Calculated properties

- Sn4BiTe5 (I4/m, #87): PET-MAD-S 1.6 (machine-learned potential) shear modulus (VRH average) 16.70 GPa, polycrystalline Young's modulus (Hill) 43.78 GPa, elastic tensor component C11 88.34 GPa, elastic tensor component C12 21.32 GPa, elastic tensor component C13 6.65 GPa, elastic tensor component C33 101.4 GPa
- PbRu2ZrO6 (R3, #146), neutral Pb monovacancy (VPb), 40-atom supercell: MS-PBEl near-Fermi-level density of states (DOS, window half-width ≈ 0.4 eV) 0.435 states/eV per atom, spin polarization near E_F -60.01 %, net spin magnetisation per cell 9.998 μB, largest single-site spin moment (m_max) 1.017 μB
- double perovskite Sr2CeIrO6, (010) surface plane, 8.8 Å thick film: HSE (remark: doubtful: it includes the strain energy of another functional's geometry) surface energy γ 1.15 J/m^2
- VNiGa (P-6m2, #187), (11-20) surface plane, 4.1 Å thick film: HSE near-Fermi-level density of states (DOS, window half-width ≈ 0.2 eV) 0.890 states/eV per atom
- Ag2HgSnS3Te (Cm, #8): LDA (remark: doubtful: it includes the strain energy of another functional's geometry) ΔH_f -0.20 eV/atom
- antiperovskite copper palladium nitride, P-on-N substitution (PN), substituted fraction x = 1/7: r²SCAN ΔE_sub -0.03 eV
- Na5InO4 (Pmmn), (010) surface, 15.2 Å film: HISS ionization potential (IP) 4.92 eV
- BaIrGa2 (P6_3/mmc, #194), Zn-on-Ga substitution (ZnGa), substituted fraction x = 1/16: r²SCAN near-Fermi-level density of states (DOS, window half-width ≈ 0.4 eV) 0.641 states/eV per atom
- alpha-copper(II) orthovanadate, (001) surface plane, 6.1 Å thick film: r²SCAN largest single-site spin moment (m_max) 0.660 μB
- CsRbPdSe2 (Imm2, #44): HSE computed band gap 1.82 eV
- Cd3Zn4S3Te4 (R3m), Bi substituting for Te (next to 1 Cd and 3 Zn), 1 in 12: r2SCAN+D3(BJ)-ATM computed occupied-unoccupied gap 0.000 eV
- orthorhombic inverse perovskite Sr3SiO, P-on-O substitution (PO), substituted fraction x = 1/8: SG4 computed widest DOS gap near the Fermi level E_F 0.437 eV, computed occupied-unoccupied gap 0.000 eV [experimental value: Sr3SiO (Pnma): optical gap 0.84 eV (from a Tauc plot for a direct gap, at room temperature, by diffuse reflectance, on a pressed powder)]
- M-type gadolinium tantalate (C2/c, #15), (010) surface plane, 11.0 Å thick film: GGA-PBEsol surface energy γ 1.41 J/m^2
- Ti2MoAu (Fm-3m, #225): GGA-PBEsol near-Fermi-level density of states (DOS, window half-width ≈ 0.4 eV) 0.856 states/eV per atom
- Au5Ag (P4/mmm, #123), neutral C interstitial defect (C_{i}), in the silver-rich limit, using a cell of 24 atoms: MS-B86bl (remark: doubtful: it includes the strain energy of another functional's geometry) formation enthalpy 4.20 eV
- NiCuAl3 (R3m, #160), neutral Al monovacancy (VAl) (next to 6 Al, 3 Cu and 3 Ni), supercell size: 35 atoms, reference: pure elements: r2SCAN+rVV10 formation enthalpy 1.80 eV
- LaRu2Ge2 (I4/mmm, #139): r²SCAN ΔH_f -0.74 eV/atom
- fluorite-type radium fluoride: HISS computed band gap 8.89 eV
- Ba3MnN3 (P6_3/m, #176), Sr-on-Ba substitution (SrBa), substituted fraction x = 1/12: PBEsol+DMFT largest paramagnetic-state d-shell local moment at long times 1.553 μB, largest instantaneous d-electron local moment 2.193 μB
- Sr5Ag2Zn (Fmmm, #69), K-on-Sr substitution (KSr) (9-fold site), substituted fraction x = 1/20: r²SCAN a 12.02 angstrom, unit-cell parameter b 12.05 angstrom, c 15.97 angstrom, average nearest-neighbor distance at the 9-coordinate dopant site 3.746 angstrom, lattice volume change on a per-atom basis 0.483 %
- Ca3NSb (P63/mmc), Te substituting for Sb, 1 in 6: LDA (remark: doubtful: it includes the strain energy of another functional's geometry) ΔE_sub 0.12 eV
- Ga2NP (Cm), neutral N vacancy (site 2 of 3), 24-atom cell: GGA-PBEsol near-Fermi-level density of states (DOS, window half-width ≈ 0.4 eV) 0.130 states/eV per atom
- rhodium diantimonide (RhSb2) (P2_1/c, #14): HSE (remark: doubtful: the gap is so narrow that the bands may be crossed or inverted) computed band gap 0.12 eV
- CaMg2AsSb (P3m1), neutral Mg interstitial, 45-atom cell: LAK net spin magnetisation per cell 0.000 μB, largest single-site spin moment (m_max) 0.000 μB
- La2Sn5 (P2/m, #10), neutral La monovacancy (VLa) (10-fold site), in the lanthanum-rich limit, using a cell of 28 atoms: r²SCAN formation enthalpy 3.82 eV
- platinum (Pt), film with its surfaces parallel to the (10-10) planes, ca. 10 Å thick: LDA WF 5.89 eV
- Pt3Au2, (0001) film, about 12 Å thick ({111} on the underlying cubic axes), with Pd for the outermost Pt: HSE near-Fermi-level density of states (DOS, window half-width ≈ 0.2 eV) 0.418 states/eV per atom
- Ti8C5 (R-3m, #166), Ge-on-C substitution (GeC) (site 3 of 3), substituted fraction x = 1/10: r2SCAN+D3(BJ) (remark: doubtful: the average over energy may be far from the value at the Fermi level itself, and can even change the other way) near-Fermi-level density of states (DOS, window half-width ≈ 0.4 eV) 0.504 states/eV per atom
- Cs3KHf4Te8 (R3m, #160): LDA near-Fermi-level density of states (DOS, window half-width ≈ 0.4 eV) 0.511 states/eV per atom
- Y2AuAg3 (P4mm, #99), Ca-on-Y substitution (CaY) (next to 6 Ag and 4 Au), substituted fraction x = 1/8: r²SCAN near-Fermi-level density of states (DOS, window half-width ≈ 0.4 eV) 0.355 states/eV per atom
- MgAg2GeSe4 (I-4, #82): LDA (remark: doubtful: the gap is so narrow that the bands may be inverted) hole effective mass (harmonic mean over directions) 0.128 m₀
- PuRh3 (Pm-3m, #221): r²SCAN (remark: doubtful: the reference from which the result counts may be unsound) ΔH_f 0.03 eV/atom [experimental value: formation enthalpy -198 kJ/mol (298 K, Knudsen effusion mass spectrometry)]